## tetragonal mercury copper arsenide (HgCuAs) (P4/nmm, no. 129), P = 1.5 GPa
PET-OMAD-S (machine-learned potential) results
average volume per atom: 17.5 A^3/atom

## Cd2Mn3O8 (C2/m)
GGA-PBEsol results
ρ_calc: 5.930 g/cm³
mean NN distance: 1.926 angstrom
length of lattice vector a: 10.78 angstrom
cell length b: 5.787 angstrom
lattice parameter c: 4.917 angstrom
β angle of the conventional unit cell: 109.0 deg
experimental value: a = 10.8, b = 5.8, c = 4.93 Å (powder X-ray diffraction, on the paper's own axes)

## Al3P2As (P3m1)
PBEsol+D3(BJ) results
hole effective mass mh* harmonically averaged over directions: 0.314 m_e
Voigt–Reuss–Hill shear modulus: 43.35 GPa
Young's modulus (Voigt–Reuss–Hill average): 111.4 GPa
elastic tensor component C11: 153.0 GPa
elastic tensor component C12: 57.51 GPa

## B2 NiAl (Pm-3m)
GGA-PBEsol results
density of states within about 0.2 eV of the Fermi energy: 0.411 states/eV per atom
mean magnitude of the group velocity on the Fermi surface: 7.405 10⁵ m/s
direction-averaged Drude plasma frequency: 7.267 eV
orientation-averaged ρλ product: 7.243 10⁻¹⁶ Ω m²

## rhombohedral HfWCN (R3m, no. 160)
vdW-DF-cx results
remark: doubtful: it includes the strain energy of another functional's geometry
formation energy from the elements: -0.93 eV/atom

## L11 CuNi
PW91 results
remark: doubtful: it includes the strain energy of another functional's geometry
formation energy from the elements: 0.04 eV/atom

## hexagonal lanthanum telluride (La₈Te) (P6̄2m, no. 189)
GGA-PBEsol results
formation energy from the elements: -0.30 eV/atom

## tetragonal HfSi₅N₈ (I4̄, no. 82), constrained to the HfGe₅N₈ lattice
GGA-PBE results
calculated band-gap energy: 2.38 eV